Calculations on Pt3Ni3Sn2 [P-4m2] (-2.4% uniaxial strain along [110], other dimensions held) with PBEsol yield a ΔE vs. the undeformed cell of 9.798 meV atom⁻¹ and a uniaxial stress (+ tensile, − compressive) of -8.992 GPa.
With PBE, we obtain for a 2D sheet of BrCl3N4Ti4 (remark: doubtful) a conduction band minimum below the vacuum level of 5.9 eV.
Calculations on Er2Ni2Tl [P4/mbm] with PBE yield an E_f of -0.4 eV per atom.
When unstrained Cl6Cs2Ge (Fm-3m) is measured, the volume is 29.56 Å³/atom (diffraction). Calculations on Cl6Cs2Ge [Fm-3m] (biaxial ε_∥ = -0.75%, (001) plane) with PBE yield a mean atomic volume of 32 Å^3/atom.
With PET-OMat-S (machine-learned potential), we obtain for CSn [P63mc] a mean atomic volume of 16 Å^3/atom.
With PBE, we obtain for C4CrSiTi6 [P-6m2] a calculated electronic band gap of 0.0 eV.
Calculations on GeSi7 [P-43m] with PBE yield an a-axis lattice constant of 5.508 Å, a density of 2.675 g/cm3 and a mean nearest-neighbour distance of 2.380 Å.
In experiments on unstrained BiSbSe2Te (R3m), a = 4.16, c = 29.41 Å (powder XRD of crushed crystals). Calculations on BiSbSe2Te [R3m] (biaxial ε_∥ = -0.75%, (0001) plane) with PBE+D3(BJ) yield an a-axis lattice constant of 4.140 Å, a c-axis length of 28.99 Å, a density of 7.133 g/cm3, a mean nearest-neighbour distance of 2.900 Å, a minimum distance from Sb to its nearest neighbors of 2.817 Å and a longest Sb–neighbour distance in the first coordination sphere of 3.132 Å.